Calculated properties

1. BaSrZr2O6 in P4/mmm: DFT (PBEsol) mean electron effective mass 0.47 electron masses
2. YSc5N6 in P2/m: LAK hole mass (harmonic mean over directions) 0.360 m_e
3. beta-manganese dioxide, -2.4% biaxial strain in the (001) plane: DFT (PBEsol) volume 8.7 Å³ per atom [experiment: unstrained MnO2 (P42/mnm): volume = 9.25 Å³/atom (diffraction)]
4. WTeCrMoS12 in P4: PET-OMAD-S (machine-learned potential) (remark: without LO-TO splitting) highest zone-center phonon frequency 575 cm⁻¹
5. YCo6Ge6 in Cmcm: DFT (PBE) net magnetic moment 0.00 μB per atom
6. Zn2InAl3O8 in R-3m: DFT (PBEsol) hole mass (harmonic mean over directions) 1.773 m_e
7. otavite (CdCO3) in R-3c: CHGNet 0.3.0 (machine-learned potential) shear modulus (Hill average) 21.91 GPa, Young's modulus (Hill average) 60.29 GPa, elastic constant C11 138.8 GPa, elastic constant C12 85.16 GPa, elastic constant C13 67.29 GPa, elastic constant C33 74.42 GPa
8. Hf4Sn3Ge in P-43m: DFT (PBEsol) volume 31.9 Å³ per atom
9. SiSn in Fm-3m: DFT (r2SCAN) (remark: without LO-TO splitting) highest zone-center phonon frequency 186 cm⁻¹
10. AuCuMg2Si2 in F222: DFT (PBEsol) formation energy -0.04 eV per atom
11. Zr3AlC2 MAX phase in P63/mmc: DFT (PBE) volume 16.0 Å³ per atom
12. cubic perovskite lead titanate, started as Pm-3m: DFT (r2SCAN) calculated band gap 1.96 eV
13. Cd4STe3 in Pmm2: DFT (PBEsol) lowest optical phonon at the zone centre (negative if imaginary) 33.17 cm⁻¹
14. titanium orthosilicate in Pnc2, -3% biaxial strain in the (001) plane, other dimensions held: DFT (r2SCAN) hole mass (harmonic mean over directions) 1.711 m_e
15. CsBa in C2/m, +0.5% uniaxial strain along [010]: DFT (PBEsol) lattice constant a 9.418 Å, lattice constant b 28.51 Å, lattice constant c 4.575 Å, density 2.922 g/cm³, mean distance to the nearest neighbour 4.480 Å, shortest distance from Cs to its first shell of neighbours 4.394 Å
16. Mo2Se3Te in P3m1: GLLB-SC mean electron effective mass 0.52 electron masses